Calculated properties

- triclinic C20H14MnO10 [P-1]: rVV10 volume 9.5 Å³/atom [experiment: volume = 9.92 Å³/atom (293 K, diffraction)]
- monoclinic La2ScInO6 [P21/c]: r²SCANh calculated E_gap 5.19 eV